DFT results

orthorhombic Ge2 N2 O1 (No. 36); PET-OMat-S (machine-learned potential); V/N 14.3 Å³ per atom; vs observed: volume = 13.68 Å³/atom (diffraction)
2-MnP4; PET-OMat-S (machine-learned potential); V/N 14.5 Å³ per atom; vs observed: volume = 14.61 Å³/atom (diffraction)